## NiSnSb (R-3m, rhombohedral)
optB88-vdW results
density of states N(E) averaged over approximately EF ± 0.4 eV: 0.509 states/eV per atom

## Pd4AuAl (C2/m), neutral H interstitial, 36-atom cell, from the pure elements
hybrid DFT (HSE06) results
remark: doubtful: it includes the strain energy of another functional's geometry
energy of formation: 0.12 eV

## Pt4AuCu (P4/mmm, tetragonal)
PET-OMat-S (machine-learned potential) results
bulk modulus B: 200 GPa

## MgPtAgGa (F-43m), Cd substituting for Mg, 1 in 8
DFT-PBEsol results
remark: doubtful
density of states N(E) averaged over approximately EF ± 0.4 eV: 0.322 states/eV per atom

## CdZn4S2Se3 (R3m), (11-20) surface, 4.0 Å film
hybrid DFT (HSE06) results
valence band maximum below the vacuum level: 6.56 eV

## TiTaWAl, (110)-oriented film, around 12 angstroms thick, outermost aluminum swapped out for copper
hybrid DFT (HSE06) results
density of states N(E) averaged over approximately EF ± 0.2 eV: 0.516 states/eV per atom

## Ni3In (Pm-3m, cubic), zirconium replacing nickel, 1 of 24 replaced
BEEF-vdW results
density of states N(E) averaged over approximately EF ± 0.4 eV: 1.100 states/eV per atom
spin polarization near the Fermi level: -4.13 %
net spin magnetisation per cell: 0.682 μB
max. atomic spin moment ms: 0.110 μB

## IrNiCu2Al4 (Cmm2), neutral Ir-on-Ni antisite, 32-atom cell
DFT (LDA) results
density of states N(E) averaged over approximately EF ± 0.4 eV: 0.245 states/eV per atom

## AgSn2Se3(010) (Immm, orthorhombic), 5.7 Å thin film
r²SCAN-L results
remark: doubtful: it includes the strain energy of another functional's geometry
γ_surf: 0.18 J/m^2

## Sn4AsTe2S (P2/m, monoclinic)
r²SCAN+rVV10 results
density of states N(E) averaged over approximately EF ± 0.4 eV: 0.348 states/eV per atom

## ScSeS(100) (P-1, triclinic), 11.2 Å thin film
HSE12 results
calculated direct band gap: 1.889 eV

## LiAgPb2Cl6 (R3, rhombohedral), neutral silver-on-lead antisite defect (site 1 of 2), supercell of 40 atoms
DFT-PBEsol results
net spin magnetisation per cell: 1 μB
max. atomic spin moment ms: 0.113 μB

## scandium(III) sulfide (Fddd, orthorhombic), copper replacing scandium (site 2 of 2), 1 of 16 replaced
PET-OMat-S+D3(BJ) (machine-learned potential) results
substitution energy E_sub: 6.29 eV

## W4Mo3 (R3m, rhombohedral)
DFT-PBEsol results
atomic volume: 15.5 Å³/atom

## RuCuAl6 (P2/m), neutral Cu-on-Ru antisite, 32-atom cell
DFT (r2SCAN) results
mean radial shift ⟨Δr⟩ of the defect's first neighbours (negative if inward): 0.006 Å
largest atomic shift in the host crystal: 0.093 Å

## ordered CdSe0.6Te0.4(010) (R3m, rhombohedral), 4.4 Å thin film
DFT (r2SCAN) results
electron affinity χ: 3.52 eV

## CoSn(10-10) (P63/mmc, hexagonal), 10.0 Å thin film
hybrid DFT (HSE06) results
calculated energy gap: 0.00 eV
experiment: bulk CoSn (P6/mmm): band gap 0 eV (metallic, no gap)

## TiRu2Si, (110)-oriented film, around 15 angstroms thick, outermost silicon swapped out for lead
hybrid DFT (HSE06) results
electron work function: 4.18 eV

## In2NSb (Pmc21, orthorhombic)
N12 results
formation energy: 0.29 eV per atom

## Ga6As5Sb (Pmm2, orthorhombic), neutral arsenic vacancy (site 2 of 3), supercell of 24 atoms
AM05 results
remark: doubtful
net spin magnetisation per cell: 0.000 μB
max. atomic spin moment ms: 0.000 μB

## ordered Cs0.5K0.5ClF (I4mm, tetragonal), rubidium replacing cesium, 1 of 5 replaced
MACE-MPA-0+D3(BJ) (machine-learned potential) results
substitution energy E_sub: -0.01 eV

## Sc2Rh4Pt2B (I4/mmm, tetragonal), neutral rhodium-on-platinum antisite defect, 36-atom cell, chemical potentials of the pure elements
DFT-PBEsol results
energy of formation: 0.51 eV

## W (Pm-3n), (110) surface, 4.4 Å film
hybrid DFT (HSE06) results
density of states N(E) averaged over approximately EF ± 0.2 eV: 0.735 states/eV per atom

## CaCu2Al2 (P4/nmm, tetragonal)
AM05 results
atomic volume: 17.6 Å³/atom